First-principles data

Ca-Sn-Bi compound CaSn$_{2}$Bi$_{2}$ (R-3m, no. 166); PBEsol (remark: without LO-TO splitting); top zone-centre optical mode 145 cm^-1
C$_{6}$H$_{4}$ClNO$_{2}$ (P1, no. 1), 2 GPa; PET-OMat-S+D3(BJ) (machine-learned potential) (remark: without LO-TO splitting); top zone-centre optical mode 3180 cm^-1
LaNb2Al4 (I4/mmm); PBEsol (remark: without LO-TO splitting); top zone-centre optical mode 337 cm^-1
Sr-Ag-Bi compound Sr$_{2}$AgBi (Fm-3m, no. 225); N12 (remark: without LO-TO splitting); top zone-centre optical mode 118 cm^-1
gallium(III) antimonide-I, (001)-plane biaxial strain: -0.8%; r2SCAN (remark: without LO-TO splitting); top zone-centre optical mode 228 cm^-1; vs expt.: GaSb (F-43m): highest zone-centre phonon = 226 cm⁻¹ (by Raman scattering, on a bulk sample)
hafnium gallium carbide Hf$_{6}$Ga$_{2}$C (P4/mmm, no. 123); PET-OMat-S (machine-learned potential) (remark: without LO-TO splitting); top zone-centre optical mode 607 cm^-1
iridium gallium oxide IrGa$_{2}$O$_{6}$ (Pnnm, no. 58); MACE-MPA-0 (machine-learned potential) (remark: without LO-TO splitting); top zone-centre optical mode 684 cm^-1
Ti-Tc-Pt-Al compound TiTcPtAl (F-43m, no. 216); PBEsol (remark: without LO-TO splitting); top zone-centre optical mode 315 cm^-1
vacancy-ordered double perovskite SnK$_{2}$I$_{6}$ (Fm-3m, no. 225); PET-MAD-S 1.6 (machine-learned potential) (remark: without LO-TO splitting); top zone-centre optical mode 162 cm^-1
C$_{2}$H$_{7}$N$_{3}$O$_{2}$ (P-1, no. 2), 2 GPa; r2SCAN+D3(BJ) (remark: without LO-TO splitting); top zone-centre optical mode 3315 cm^-1
Ag$_{6}$O$_{2}$ClBr (Cmmm, no. 65); r2SCAN (remark: doubtful; without LO-TO splitting); top zone-centre optical mode 402 cm^-1
MgLu2S3 (P-3m1); PBEsol (remark: without LO-TO splitting); top zone-centre optical mode 353 cm^-1